{"formula": "alpha-cristobalite silicon(IV) oxide", "xc": "DFT (PBEsol)", "a-axis length [Å]": 5.032, "c-axis length [Å]": 7.017, "ρ [g cm⁻³]": 2.246, "average nearest-neighbor distance [Å]": 1.619, "minimum pair distance r_min around Si sites [Å]": 1.619, "experiment": "a = 4.973, c = 6.926 Å (diffraction), density = 2.26 g/cm³ (cristobalite, X-ray density, phase in fly ash sintered at 1200 C, X-ray diffraction)"}
{"formula": "α-trilithium antimonide", "case": "at 1.5 GPa", "xc": "PBE+D3", "volume per atom [Å3/atom]": 18.2, "experiment": "Li3Sb (P63/mmc) at ambient pressure: volume = 19.88 Å³/atom (diffraction)"}
{"formula": "Mo₃WS₃Te₅", "sg": "Pm, No. 6", "xc": "rev-vdW-DF2", "shortest center-to-vertex distance in the Te coordination polyhedron [Å]": 2.711, "longest Te–neighbour distance in the first coordination sphere [Å]": 2.747}
{"formula": "InSe", "case": "sheet", "xc": "DFT (r2SCAN)", "valence band maximum below the vacuum level [eV]": 6.22}
{"formula": "Zr₂HfS₆", "sg": "P3̄m1, No. 164", "case": "+2.25% shear strain between [1-100] and [11-20]", "xc": "PET-MAD-S 1.6+D3(BJ) (machine-learned potential)", "strain energy [meV/atom]": 1.983, "shear stress τ [GPa]": 1.262}
{"formula": "trilithium arsenide", "sg": "Pm3̄m, No. 221", "xc": "DFT (PBEsol)", "volume per atom [Å3/atom]": 15.2, "experiment": "Li3As (P63/mmc): volume = 16.27 Å³/atom (diffraction)"}
{"formula": "yttrium monoaluminate", "sg": "R3̄c, No. 167", "case": "+0.5% biaxial strain in the (0001) plane", "xc": "DFT (PBE)", "calculated band gap Eg [eV]": 5.08}
{"formula": "ZnMnCdS₃", "sg": "Imm2, No. 44", "case": "+1.5% biaxial strain in the (001) plane, other dimensions held", "xc": "PET-OMat-S+D3(BJ) (machine-learned potential)", "strain energy [meV/atom]": 3.991, "avg. in-plane stress (+ = tension) [GPa]": 1.903}
{"formula": "Sn₄CuPdNi₂", "sg": "P2/m, No. 10", "xc": "DFT (PBE)", "average DOS within approximately ±0.2 eV of the Fermi level [states/eV per atom]": 0.455}
{"formula": "layered MnLi₂O₃", "sg": "C2/m, No. 12", "case": "+1.5% uniaxial strain along [100]", "xc": "DFT (PBEsol)", "remark": "not the ground state", "max. atomic spin moment ms [μ_B]": 2.418, "strain energy [meV/atom]": 1.505, "axial stress under uniaxial loading (tensile positive) [GPa]": 3.934, "experiment": "unstrained MnLi2O3 (C2/m): ordered moment = 2.296 μB (single crystal, for Mn, 10 K, single-crystal neutron diffraction)"}
{"formula": "Ge₅Si₉", "sg": "R3m, No. 160", "case": "+1.5% biaxial strain in the (10-10) plane", "xc": "DFT (PBE)", "strain energy [meV/atom]": 5.258, "avg. in-plane stress (+ = tension) [GPa]": 2.551}
{"formula": "HfNbO₄", "sg": "Cmmm, No. 65", "xc": "MACE-MPA-0 (machine-learned potential)", "heat of formation [eV atom⁻¹]": -3.10}
{"formula": "Fe₆Cd₄O₁₃", "sg": "Fmm2, No. 42", "xc": "PBE+U", "volume per atom [Å3/atom]": 16.2}
{"formula": "Zn₆Mn", "sg": "Cmmm, No. 65", "xc": "DFT (PBEsol)", "ρ [g cm⁻³]": 7.350, "average nearest-neighbor distance [Å]": 2.575, "a-axis length [Å]": 6.585, "lattice constant b [Å]": 7.907, "c-axis length [Å]": 3.881, "average Zn-site bond length (11 nearest neighbors) [Å]": 2.690}
{"formula": "ordered Ge₀.₅Sn₀.₅S", "sg": "P4mm, No. 99", "case": "at 8 GPa", "xc": "rev-vdW-DF2", "calculated band gap Eg [eV]": 0.00}
{"formula": "LiLa2FeO6", "sg": "R-3", "xc": "DFT (PBEsol)", "hole conductivity effective mass (directional harmonic mean) [m_e]": 1.191, "max. atomic spin moment ms [μ_B]": 2.280}
{"formula": "LiSbS₃", "sg": "R3c, No. 161", "xc": "r2SCAN+rVV10", "remark": "doubtful: it includes the strain energy of another functional's geometry", "heat of formation [eV atom⁻¹]": -0.54}
{"formula": "InBP₂", "sg": "P4̄m2, No. 115", "xc": "DFT (PBEsol)", "ρ [g cm⁻³]": 4.444, "average nearest-neighbor distance [Å]": 2.166, "a-axis length [Å]": 3.556, "c-axis length [Å]": 5.544, "average P-site bond length (2 nearest neighbors) [Å]": 2.061}
{"formula": "BaSrNiAsO6", "sg": "I-4m2", "xc": "DFT (PBEsol)", "remark": "doubtful", "average DOS within approximately ±0.4 eV of the Fermi level [states/eV per atom]": 0.439}
{"formula": "TaNiSi", "sg": "F-43m", "xc": "DFT (PBEsol)", "ρ [g cm⁻³]": 10.07, "average nearest-neighbor distance [Å]": 2.430, "a-axis length [Å]": 5.611, "average Ta-site bond length (4 nearest neighbors) [Å]": 2.430}
{"formula": "Sn2GeTe3", "sg": "P-3m1", "xc": "DFT (PBE)", "volume per atom [Å3/atom]": 30.8}
{"formula": "NbLi₃S₄", "sg": "P4̄3m, No. 215", "case": "+1.5% biaxial strain in the (001) plane", "xc": "DFT (PBEsol)", "remark": "without LO-TO splitting", "maximum zone-center phonon frequency (no LO-TO splitting) [cm-1]": 481}
{"formula": "AgMo₂KC₂", "sg": "P6̄m2, No. 187", "xc": "RPBE", "volume per atom [Å3/atom]": 16.3}
{"formula": "oP10-chromium tetraboride", "xc": "revTPSS", "calculated band gap Eg [eV]": 0.00}
{"formula": "NbTaLi₂O₆", "sg": "R3̄, No. 148", "xc": "DFT (r2SCAN)", "average electron effective mass [m_e]": 0.65}
{"formula": "cristobalite-type aluminium orthophosphate", "sg": "I4̄, No. 82", "xc": "DFT (r2SCAN)", "volume per atom [Å3/atom]": 15.4, "experiment": "AlPO4 (P3121): volume = 12.89 Å³/atom (diffraction)"}
{"formula": "ordered Mg₀.₆Zn₀.₄O", "sg": "R3̄m, No. 166", "xc": "DFT-LDA", "average electron effective mass [m_e]": 0.32}
{"formula": "CsSnBrI2 perovskite", "sg": "P4/mmm", "case": "+0.75% biaxial strain in the (001) plane", "xc": "PET-OMAD-S (machine-learned potential)", "strain energy [meV/atom]": 0.675, "avg. in-plane stress (+ = tension) [GPa]": 0.325}
{"formula": "SnTiBa₂O₆", "sg": "P4/mmm, No. 123", "case": "+3% biaxial strain in the (001) plane", "xc": "RPBE", "remark": "doubtful", "hole conductivity effective mass (directional harmonic mean) [m_e]": 1.162}
{"formula": "PtHfCl₆", "sg": "P312, No. 149", "case": "at 3 GPa", "xc": "DFT (PBE)", "average DOS within approximately ±0.2 eV of the Fermi level [states/eV per atom]": 0.821}
{"formula": "cubic SnTiO3", "sg": "Pm-3m", "xc": "DFT (r2SCAN)", "volume per atom [Å3/atom]": 12.0}
{"formula": "Ge2ZrTiO6", "sg": "I4mm", "xc": "DFT-LDA", "average electron effective mass [m_e]": 0.44}